Q: What does PBEsol give for rhombohedral ordered Hg0.25Zn0.75S0.75Te0.25 (R3m, no. 160) (-1.6% uniaxial strain parallel to [1-100]) (remark: doubtful: the cells may differ in a second way, such as a distortion that only some of them made, so their differences needn't come from the stated change; without LO-TO splitting)?
A: The top zone-centre optical mode is 323 cm^-1.

Q: What does r2SCAN give for Cu2ZnSnS4 (P-42m) (-1.2% biaxial strain in the (001) plane)?
A: The out-of-plane strain normal to (001) is 1.469 %.

Q: What does LDA give for tetragonal La2NiPd (P4/mmm, no. 123) (remark: doubtful)?
A: The average Fermi velocity is 3.913 10⁵ m/s.

Q: What does HISS+SOC give for triclinic ordered PbHg2Se1.5S1.5 (P1, no. 1) (remark: doubtful: it relaxed to a cell whose proportions differ from the given one's by over 8%)?
A: The atomic volume is 30 Å^3/atom.

Q: What does SCAN give for trigonal Bi2H2ClI3 (P3m1, no. 156)?
A: The calculated E_gap is 1.0 eV.

Task: estimate the PBEsol result for monoclinic Au2SnS3 (Cc, no. 9).
Answer: heat of formation -0.1 eV atom⁻¹

Q: What does GW (G₀W₀@PBEsol) give for tetragonal CsMgTlF4 (I4mm, no. 107)?
A: The calculated E_gap is 6.7 eV.

Q: What does HISS give for orthorhombic BaGeF4 (Amm2, no. 38)?
A: The calculated smallest direct gap is 6.647 eV.

Q: What does r2SCAN give for orthorhombic ordered BaZn2AlSi0.5Ge0.5 (Amm2, no. 38) (-2.25% uniaxial strain parallel to [001])?
A: The electronic DOS in a window of about ±0.2 eV centered on the Fermi energy is 0.370 states/eV per atom, the strain-induced change in total energy is 2.376 meV per atom and the axial stress under uniaxial loading (tensile positive) is -1.672 GPa.

Q: What does HISS+SOC give for orthorhombic Y2RhAgAl4 (Amm2, no. 38)?
A: The calculated E_gap is 0.0 eV.

Task: estimate the HSE06 result for trigonal SnSc4S7 (P-3m1, no. 164).
Answer: calculated E_gap 1.5 eV

Task: estimate the SCAN result for tetragonal KMnSe2 (I-4m2, no. 119).
Answer: electronic DOS in a window of about ±0.2 eV centered on the Fermi energy 0.387 states/eV per atom, average Fermi velocity 3.682 10⁵ m/s, DOS spin polarization near E_F 100 % and max. atomic spin moment m_s 4.068 μ_B

Q: What does r2SCAN give for monoclinic BaTaNbO6 (Cm, no. 8)?
A: The maximum phonon frequency at Γ (simulation cell) is 850.4 cm^-1 and the mixing energy relative to BaTa2O6 and BaNb2O6 in the C2/m structure is -0.148 meV per atom.

Q: What does HSE06 give for monoclinic PbSiO4 (P2/c, no. 13)?
A: The calculated E_gap is 2.2 eV.

Q: What does GLLB-SC give for monoclinic Ga2S3 (C2/m, no. 12)?
A: The calculated E_gap is 2.6 eV.
Measurements on Ga2S3 (Cc) find a band gap of 2.8 eV.

Q: What does PET-MAD-S 1.6 (machine-learned potential) give for Li2PdF3Cl (Amm2)?
A: The heat of formation is -2.1 eV atom⁻¹.

Q: What does PBEsol give for orthorhombic PbZnO2 (Pnma, no. 62) (P = 8 GPa)?
A: The static dielectric constant ε_0 is 39.

Q: What does HSE06 give for rhombohedral Ga3Al2P2Bi3 (R3m, no. 160)?
A: The electronic DOS in a window of about ±0.2 eV centered on the Fermi energy is 0.024 states/eV per atom.

Q: What does LAK give for monoclinic SnSSe (Cc, no. 9)?
A: The calculated smallest direct gap is 2.070 eV.

Task: estimate the LDA result for Ga2AlSbAs2 (Cm).
Answer: hole effective mass m_h* harmonically averaged over directions 0.106 m_0

Q: What does HSE06 give for cubic LiNi7 (Fm-3m, no. 225)?
A: The magnetic moment is 0.7 μB/atom.

Q: What does BLYP give for tetragonal CaPd2GeSi (I4mm, no. 107)?
A: The heat of formation is -0.7 eV atom⁻¹.

Task: estimate the HSE06 result for trigonal AlInWO6 (P312, no. 149).
Answer: calculated E_gap 3.7 eV

Task: estimate the r2SCAN result for cubic TiPtSi (F-43m, no. 216).
Answer: G_Hill 77.77 GPa, E_VRH 204.0 GPa, elastic modulus C11 251.9 GPa, elastic modulus C12 144.8 GPa, elastic modulus C44 99.84 GPa and maximum phonon frequency at Γ (simulation cell) 374.6 cm^-1

Q: What does HSE06 give for tetragonal Co2HfGa (P4/mmm, no. 123) (-3% biaxial strain parallel to (001))?
A: The electronic DOS in a window of about ±0.2 eV centered on the Fermi energy is 0.296 states/eV per atom, the average Fermi velocity is 5.388 10⁵ m/s, the strain-induced change in total energy is 26.73 meV per atom and the mean in-plane stress σ_∥ (positive = tensile) is -11.16 GPa.

Q: What does PBEsol give for rhombohedral Ba2AuAs (R3m, no. 160)?
A: The polycrystalline shear wave velocity is 1.440 km/s and the Θ_D (elastic) is 144.6 K.

Task: estimate the HSE06+D3(BJ) result for orthorhombic Ti4N4At3Br (Fmm2, no. 42) (using the Hf4N4At3Br cell parameters).
Answer: calculated smallest direct gap 0.252 eV

Task: estimate the LAK result for trigonal NbVW (P3m1, no. 156).
Answer: calculated E_gap 0.0 eV

Q: What does r²SCAN+rVV10 give for rhombohedral Li2MoBr6 (R-3, no. 148)?
A: The heat of formation is -1.4 eV atom⁻¹.

Q: What does LDA give for double perovskite LiBa2ReO6 (remark: doubtful: it includes the strain energy of another functional's geometry)?
A: The heat of formation is -2.7 eV atom⁻¹.

Q: What does HSE06 give for PbBiO2F (P21/m)?
A: The heat of formation is -1.5 eV atom⁻¹.

Q: What does PBEsol give for calcium titanate-type MgAl2O4 (+1% uniaxial strain parallel to [001]) (remark: without LO-TO splitting)?
A: The top zone-centre optical mode is 771 cm^-1.
As measured, unstrained MgAl2O4 (cubic spinel, Fd-3m) has a highest zone-centre phonon of 768 cm⁻¹ (single crystal, confocal Raman).